Simulation summary

compound, space group, method, remark, result, experiment
Na3Sn2ClF6, R-3c, HSE06, -, lattice parameter a 5.781 Å; lattice parameter c 44.119 Å, "a = 5.741, c = 43.503 Å (296 K, X-ray diffraction)"
α-silver gallate, -, LDA, -, lattice parameter a 2.949 Å; lattice parameter c 18.317 Å, "a = 2.991, c = 18.555 Å (3-layer polytype, powder XRD)"
Fe2BP3O12, P63/m, revPBE+D3, D3 may have made this false, lattice parameter a 8.045 Å; lattice parameter c 7.538 Å, "a = 8.031, c = 7.409 Å (hexagonal)"
SrBi2Nb2O9, Cmc21, RPBE, -, lattice parameter a 25.666 Å; b-axis length 5.720 Å; lattice parameter c 5.809 Å, "a = 25, b = 5.506, c = 5.506 Å (diffraction, on the paper's own axes)"
Cs2HgCl4 (caesium tetrachloromercurate), Pnma, r2SCAN+D4, -, lattice parameter a 9.912 Å; b-axis length 7.504 Å; lattice parameter c 13.446 Å, "a = 9.773, b = 7.528, c = 13.373 Å (diffraction, on the paper's own axes)"
Nd3Ni13B2, P6/mmm, GGA-PBEsol, -, lattice parameter a 4.958 Å; lattice parameter c 10.796 Å, a = 5.023 Å (298 K)
zinc-blende magnesium monosulfide, -, B3LYP, -, lattice parameter a 5.701 Å, a = 5.62 Å (zincblende)
ErSi (erbium monosilicide), Cmcm, HSE06+D3, -, lattice parameter a 4.161 Å; b-axis length 10.257 Å; lattice parameter c 3.722 Å, "a = 4.19, b = 10.35, c = 3.78 Å (diffraction, on the paper's own axes)"
Na2Ti3O7, P21/m, optB88-vdW, -, lattice parameter a 8.574 Å; b-axis length 3.800 Å; lattice parameter c 9.173 Å; β 101.80 degrees, -
rhombohedral antimony(III) iodide, R-3, r2SCAN+rVV10, -, lattice parameter a 7.423 Å; lattice parameter c 20.701 Å, "a = 7.505, c = 20.966 Å (rhombohedral, 300 K, hexagonal setting, synchrotron powder XRD)"
CrB-type scandium monosilicide, -, r2SCAN0, -, lattice parameter a 3.984 Å; b-axis length 9.870 Å; lattice parameter c 3.645 Å, "a = 3.988, b = 9.882, c = 3.659 Å (powder, experimental cell quoted from ICSD 42946, on the paper's own axes)"
FeSi-type osmium monosilicide, -, r2SCANh, -, lattice parameter a 4.742 Å, "a = 4.729 Å (cubic FeSi type, 300 K)"
Na2WO4 (sodium wolframate), Fd-3m, r2SCAN+D3, -, lattice parameter a 9.035 Å, a = 9.108 Å (spinel)
Pb3(B3O7)(NO3), Pnma, RPBE, it relaxed far from the starting structure, lattice parameter a 10.934 Å; b-axis length 8.355 Å; lattice parameter c 11.710 Å, "a = 10.348, b = 7.891, c = 11.212 Å (293 K, diffraction, on the paper's own axes)"
neighborite (sodium magnesium trifluoride), -, vdW-DF2, -, lattice parameter a 5.579 Å; b-axis length 7.774 Å; lattice parameter c 5.418 Å, "a = 5.481, b = 7.633, c = 5.329 Å (4 K, diffraction, on the paper's own axes)"
PbF2, Fm-3m, r²SCAN, -, lattice parameter a 5.924 Å, "a = 5.927 Å (β, fluorite type)"
trigonal trimagnesium dibismuthide, -, GGA-PBE, -, lattice parameter a 4.713 Å; lattice parameter c 7.444 Å, "a = 4.666, c = 7.401 Å (D5_2 (La2O3 type))"
ScOs2, P63/mmc, r²SCAN, -, lattice parameter a 5.191 Å; lattice parameter c 8.504 Å, "a = 5.179, c = 8.484 Å (C14)"
Cs2W3O9(TeO3), P63, MS2, -, lattice parameter a 7.329 Å; lattice parameter c 12.568 Å, "a = 7.328, c = 12.408 Å (296 K, diffraction)"
KZn4(BO3)3, P2/c, vdW-DF-cx, -, lattice parameter a 6.861 Å; b-axis length 5.011 Å; lattice parameter c 12.484 Å; β 92.10 degrees, -
pyrite-type manganese ditelluride, -, optB88-vdW, -, lattice parameter a 6.654 Å, a = 6.951 Å (pyrite)
Hg3AsS4Cl, P63mc, r2SCAN-L, -, lattice parameter a 7.553 Å; lattice parameter c 9.223 Å, "a = 7.451, c = 9.003 Å (hexagonal)"
B11 TiAg, P4/nmm, HSEsol, -, lattice parameter a 2.874 Å; lattice parameter c 8.066 Å, a = 4.11 Å (tP4)
Cr3Si (trichromium silicide), Pm-3n, SCAN, -, lattice parameter a 4.483 Å, a = 4.55 Å (Cr3Si type (A15))